## Ag5Y in F-43m
MACE-MPA-0 (machine-learned potential) results
polycrystalline longitudinal elastic wave velocity v_l: 3.752 km s⁻¹
S-wave velocity of the polycrystalline material: 1.892 km s⁻¹
elastic Debye temperature θ_D: 232.5 K

## HfZr3Ni2Ga6 in R3m
PBEsol results
polycrystalline longitudinal elastic wave velocity v_l: 5.333 km s⁻¹
S-wave velocity of the polycrystalline material: 3.019 km s⁻¹
elastic Debye temperature θ_D: 399.1 K

## Sc4Pd3PtBi4 in P-43m
HSE06 results
polycrystalline longitudinal elastic wave velocity v_l: 4.105 km s⁻¹
S-wave velocity of the polycrystalline material: 2.167 km s⁻¹
elastic Debye temperature θ_D: 255.6 K

## WIrTiAl in F-43m
MACE-MPA-0 (machine-learned potential) results
polycrystalline longitudinal elastic wave velocity v_l: 4.681 km s⁻¹
S-wave velocity of the polycrystalline material: 1.764 km s⁻¹
elastic Debye temperature θ_D: 241.2 K

## TiN in P6_3/mmc
PBEsol results
polycrystalline longitudinal elastic wave velocity v_l: 8.955 km s⁻¹
S-wave velocity of the polycrystalline material: 4.658 km s⁻¹
elastic Debye temperature θ_D: 699.0 K
measured: TiN (Fm-3m): longitudinal speed of sound 9.4 km/s (Brillouin scattering), transverse speed of sound 5.72 km/s (Brillouin scattering); TiN (rock-salt (B1), Fm-3m): Debye temperature 636 K

## Al6CuAg in Fm-3m
PET-OMAD-S (machine-learned potential) results
polycrystalline longitudinal elastic wave velocity v_l: 5.635 km s⁻¹
S-wave velocity of the polycrystalline material: 2.789 km s⁻¹
elastic Debye temperature θ_D: 374.9 K

## W5V3 in Im-3m
PET-OMAD-S (machine-learned potential) results
polycrystalline longitudinal elastic wave velocity v_l: 4.911 km s⁻¹
S-wave velocity of the polycrystalline material: 2.380 km s⁻¹
elastic Debye temperature θ_D: 325.5 K

## Ga4Ni3CoGe4 in I-42m
PBEsol results
polycrystalline longitudinal elastic wave velocity v_l: 5.062 km s⁻¹
S-wave velocity of the polycrystalline material: 2.753 km s⁻¹
elastic Debye temperature θ_D: 377.3 K

## PbAlCa6O2 in Fm-3m
PBEsol results
polycrystalline longitudinal elastic wave velocity v_l: 5.130 km s⁻¹
S-wave velocity of the polycrystalline material: 2.963 km s⁻¹
elastic Debye temperature θ_D: 349.6 K

## ZrSr6O8 in Fm-3m
rigid-ion Morse (force field) results
polycrystalline longitudinal elastic wave velocity v_l: 5.174 km s⁻¹
S-wave velocity of the polycrystalline material: 2.945 km s⁻¹
elastic Debye temperature θ_D: 373.8 K

## ScYSeS in Pm
PBEsol results
polycrystalline longitudinal elastic wave velocity v_l: 5.816 km s⁻¹
S-wave velocity of the polycrystalline material: 3.358 km s⁻¹
elastic Debye temperature θ_D: 407.8 K

## ordered Zn0.5Cd0.5O2 in P2_1/c
PBEsol results
polycrystalline longitudinal elastic wave velocity v_l: 5.745 km s⁻¹
S-wave velocity of the polycrystalline material: 2.828 km s⁻¹
elastic Debye temperature θ_D: 426.2 K

## V4SiS8 in F-43m
PET-OMat-S (machine-learned potential) results
polycrystalline longitudinal elastic wave velocity v_l: 5.816 km s⁻¹
S-wave velocity of the polycrystalline material: 3.219 km s⁻¹
elastic Debye temperature θ_D: 414.8 K

## AlGaLa in C2/m
PBEsol results
polycrystalline longitudinal elastic wave velocity v_l: 4.626 km s⁻¹
S-wave velocity of the polycrystalline material: 2.684 km s⁻¹
elastic Debye temperature θ_D: 313.9 K

## Zn2Cd2Mg2Te5Se in C2
PBEsol results
polycrystalline longitudinal elastic wave velocity v_l: 3.564 km s⁻¹
S-wave velocity of the polycrystalline material: 1.756 km s⁻¹
elastic Debye temperature θ_D: 187.8 K

## Ca6GeO8 in Fm-3m
SevenNet-0+D3(BJ) (machine-learned potential) results
polycrystalline longitudinal elastic wave velocity v_l: 7.363 km s⁻¹
S-wave velocity of the polycrystalline material: 4.242 km s⁻¹
elastic Debye temperature θ_D: 583.7 K

## AlCuPtIr in F-43m
MACE-MPA-0 (machine-learned potential) results
polycrystalline longitudinal elastic wave velocity v_l: 4.535 km s⁻¹
S-wave velocity of the polycrystalline material: 1.974 km s⁻¹
elastic Debye temperature θ_D: 277.7 K

## Ga2AlMoSc2 in C2/m
PBEsol results
polycrystalline longitudinal elastic wave velocity v_l: 6.037 km s⁻¹
S-wave velocity of the polycrystalline material: 3.469 km s⁻¹
elastic Debye temperature θ_D: 443.6 K

## GaKGeSe3S in P1
PBEsol results
polycrystalline longitudinal elastic wave velocity v_l: 2.966 km s⁻¹
S-wave velocity of the polycrystalline material: 1.676 km s⁻¹
elastic Debye temperature θ_D: 182.1 K

## CsLiSO4 in F-43m
SevenNet-l3i5 (machine-learned potential) results
polycrystalline longitudinal elastic wave velocity v_l: 4.364 km s⁻¹
S-wave velocity of the polycrystalline material: 2.411 km s⁻¹
elastic Debye temperature θ_D: 306.9 K

## SrInAlTe2Se2 in Pnc2
PBEsol results
polycrystalline longitudinal elastic wave velocity v_l: 3.091 km s⁻¹
S-wave velocity of the polycrystalline material: 1.757 km s⁻¹
elastic Debye temperature θ_D: 185.5 K

## CoPt in Pmma
PBEsol results
remark: not the ground state
polycrystalline longitudinal elastic wave velocity v_l: 4.684 km s⁻¹
S-wave velocity of the polycrystalline material: 2.252 km s⁻¹
elastic Debye temperature θ_D: 321.1 K

## Al4N3P in Pm
HISS results
polycrystalline longitudinal elastic wave velocity v_l: 9.923 km s⁻¹
S-wave velocity of the polycrystalline material: 5.665 km s⁻¹
elastic Debye temperature θ_D: 812.2 K

## marshite (CuI), at 1 GPa
PET-OMAD-S (machine-learned potential) results
polycrystalline longitudinal elastic wave velocity v_l: 3.468 km s⁻¹
S-wave velocity of the polycrystalline material: 1.554 km s⁻¹
elastic Debye temperature θ_D: 176.4 K
measured: CuI (F-43m) at ambient pressure: Debye temperature 165 K (from elastic constants, from the elastic constants measured by Hanson et al.); CuI (zincblende, F-43m) at ambient pressure: longitudinal speed of sound 2.797 km/s (single crystal, 300 K, Hill average of single-crystal constants, ultrasonic pulse)